DFT results

1. V2Sn [I4/mmm]: LDA lowest Γ-point phonon frequency excluding acoustic modes (imaginary reported as negative) 177.9 cm-1
2. MgHg3SeTe3 [R3m]: PBEsol lowest Γ-point phonon frequency excluding acoustic modes (imaginary reported as negative) 17.89 cm-1
3. GaCl2I [C2/m], at 1.5 GPa: LDA lowest Γ-point phonon frequency excluding acoustic modes (imaginary reported as negative) 26.47 cm-1
4. ZnSbI [Cmcm]: HSE06+D3(BJ) lowest Γ-point phonon frequency excluding acoustic modes (imaginary reported as negative) 23.50 cm-1
5. L12 CrPt3 [Pm-3m], -0.75% biaxial strain in the (001) plane: PBEsol V/N 14 Å³ per atom; vs expt.: unstrained CrPt3 (Pm-3m): volume = 14.52 Å³/atom (diffraction)
6. ordered W0.8Mo0.2 [Fmmm], +2.4% uniaxial strain along [010]: r2SCAN lowest Γ-point phonon frequency excluding acoustic modes (imaginary reported as negative) 83.27 cm-1
7. SrSnTe2 [R-3m]: HSE06 calculated smallest direct gap 1.679 eV
8. CaMnSe2O8 [C2/m], on the lattice of CaMnS2O8: r2SCAN0 magnetization M 0.4 μB per atom
9. ordered Mg0.6Zn0.4 [Immm]: rMS-RPBEl electronic density of states near the Fermi level (within about 0.4 eV) 0.330 states/eV per atom
10. Sc3LiAl2 [P4/mmm]: PBEsol enthalpy of formation -0.3 eV/atom
11. Al4AsSb3 [P-4m2]: PBEsol+D3(BJ) directional harmonic mean hole mass ⟨1/m_h*⟩⁻¹ 0.183 m_0
12. BaSrCa2Ni4Si4 [I4mm]: PBEsol calculated E_gap 0.0 eV
13. YCuMo2O8 [P-1]: AM05 directional harmonic mean hole mass ⟨1/m_h*⟩⁻¹ 2.110 m_0
14. TaIrRhAl [I-4m2]: optB88-vdW (remark: doubtful: it includes the strain energy of another functional's geometry) enthalpy of formation -0.8 eV/atom
15. alpha-Si3N4 [P31c], +6.75% shear strain between [0001] and [11-20]: evGW@r2SCAN calculated smallest direct gap 6.710 eV; vs expt.: unstrained Si3N4 (P31c): optical gap = 5.6 eV (powder, diffuse reflectance edge)
16. Ga2Al2PSb2As [C2]: PET-OMAD-S (machine-learned potential) enthalpy of formation -0.3 eV/atom
17. HfAuCu4 [F-43m], -1% biaxial strain in the (001) plane: r2SCAN (remark: without LO-TO splitting) top zone-centre optical mode 347 cm-1
18. kesterite MgCu2SnSe4: r2SCAN lattice parameter a 5.754 Å, c-axis length 11.60 Å, density 5.068 g/cm^3, mean nearest-neighbour distance 2.458 Å, average distance from Cu to its 4 nearest neighbors 2.423 Å; vs expt.: MgCu2SnSe4 (tetragonal, I-42m): density = 5.197 g/cm³ (X-ray density)
19. ScRh2Si2 [I4/mmm]: SevenNet-0 (machine-learned potential) (remark: without LO-TO splitting) top zone-centre optical mode 480 cm-1
20. FeSbS [Pmn21]: r2SCAN magnetization M 0.3 μB per atom
21. Si2Br [R-3m]: TASK calculated E_gap 1.5 eV
22. Co2RuSn [Fm-3m]: WC magnetization M 1.0 μB per atom
23. Ga3AlB3N7 [R3m]: revTPSS calculated smallest direct gap 3.146 eV
24. Ir2NiPt2 [R-3m]: optB88-vdW magnetization M 0.1 μB per atom